When MnCoF4 (#10) is calculated with r2SCAN+U, the ρ is 4.28 g cm⁻³ and the E_compound − E_competing phases is 46 meV/atom.
When Y2Mn7O10 (C2/m) is calculated with r2SCAN+U, the E_form is -2.44 eV atom⁻¹.
We ran r2SCAN+rVV10 on ordered Cs0.5Li0.5HgBr3 (#2) and found that its bulk elastic modulus is 15 GPa.
When MoLiF4 (#2) is calculated with DFT (PBE), the computed Eg is 0.12 eV.
We ran r2SCAN meta-GGA on AcAsTe (#62) and found that its ρ is 7.53 g cm⁻³, its E_compound − E_competing phases is -17 meV/atom and its cohesion energy is 4.38 eV atom⁻¹.
When WFe2Te4 (#121) is calculated with r2SCAN meta-GGA, the mean atomic volume is 30.3 Å^3/atom.
When Sn2AgSbTe4 (#166) is calculated with r2SCAN meta-GGA, the mean atomic volume is 30.5 Å^3/atom.
We ran DFT (PBE) on Os3WY2 (#194) and found that its magnetic moment is 0.00 μB/atom.
We ran r2SCAN+rVV10 on ordered Mg0.8Cd0.2S (#12) and found that its mean atomic volume is 18.0 Å^3/atom.
When Hf2LuNaO6 (#26) is calculated with r2SCAN+rVV10, the magnetic moment is 0.00 μB/atom.
We ran r2SCANh on Ti2Ba3Li4N6 (#14) and found that its computed direct gap Eg^dir is 2.25 eV, its ρ is 4.60 g cm⁻³ and its E_compound − E_competing phases is 75 meV/atom.
In the lab, Bi2O2Se (I4/mmm) shows a volume of 18.49 Å³/atom (diffraction). We ran r2SCAN+rVV10 on Bi2O2Se (#139) and found that its mean atomic volume is 18.3 Å^3/atom.
When Ga3PSe3 (#7) is calculated with r2SCAN+rVV10, the mean atomic volume is 23.1 Å^3/atom.
In experiments on Li3P (P63/mmc), the volume is 14.63 Å³/atom (167 K, diffraction). When Li3P (#160) is calculated with LAK, the mean atomic volume is 14.5 Å^3/atom.
When ordered SrSn0.5Ge0.5O3 (#148) is calculated with r2SCAN meta-GGA, the E_form is -2.46 eV atom⁻¹.
We ran r2SCAN+D4 on P4S5 (#1) and found that its magnetic moment is 0.00 μB/atom.
In experiments on K2GeF6 (P-3m1), the volume is 14.13 Å³/atom (diffraction). When trigonal K2GeF6 is calculated with r2SCAN0, the mean atomic volume is 13.8 Å^3/atom.
We ran HSE06 hybrid DFT on BeSiO3 (Ibca) and found that its E_form is -2.87 eV atom⁻¹.
When SnThLa2S3 (#9) is calculated with HSE06 hybrid DFT, the computed direct gap Eg^dir is 0.52 eV.
We ran r2SCAN meta-GGA on GaRhY (#62) and found that its magnetic moment is 0.00 μB/atom.
We ran r2SCAN+rVV10 on ZrSc2Se4S (#12) and found that its computed Eg is 0.60 eV.
When AlYO3 (#62) is calculated with an optimally tuned hybrid (PBE-based), the optimally tuned short-range exact-exchange fraction is 30.5 % and the spread Ω of the Wannier function used in the optimal tuning is 1.11 Å².
We ran r2SCAN meta-GGA on GaPdEu (#62) and found that its magnetic moment is 0.00 μB/atom.
When Th2IrGe4 (Amm2) is calculated with r2SCAN meta-GGA, the magnetic moment is 0.00 μB/atom.
We ran r2SCAN meta-GGA on Li2CuCr2O8 (P-1) and found that its magnetic moment is 0.00 μB/atom.
We ran HSEsol on SrLi2As2 (#139) and found that its computed Eg is 0.16 eV.
We ran r2SCAN meta-GGA on MgP2N4 (#82) and found that its mean atomic volume is 10.8 Å^3/atom.
We ran r2SCAN meta-GGA on LiSiON (#156) and found that its mean atomic volume is 9.4 Å^3/atom.
We ran the learned potential PET-OMATPES, at its own relaxed structure and not DFT's on Sn3Gd2Ba2Te8 (#3) and found that its volume after relaxation with a machine learning potential is 37.30 Å^3/atom, its MLIP formation energy (MLIP-relaxed structures) is -1.177 eV atom⁻¹ and its machine-learned force field energy above the hull of competing phases at MLFF-optimised geometries is 73 meV/atom.
Measurements on PbF2 (phase not stated) find a formation enthalpy of -664 kJ/mol (298 K). When PbF2 (#186) is calculated with r2SCANh, the E_form is -2.51 eV atom⁻¹.
When Sn2RhEu (#63) is calculated with r2SCAN meta-GGA, the magnetic moment is 1.74 μB/atom.
When Zr3MgSb5 (#193) is calculated with r2SCAN meta-GGA, the mean atomic volume is 23.3 Å^3/atom.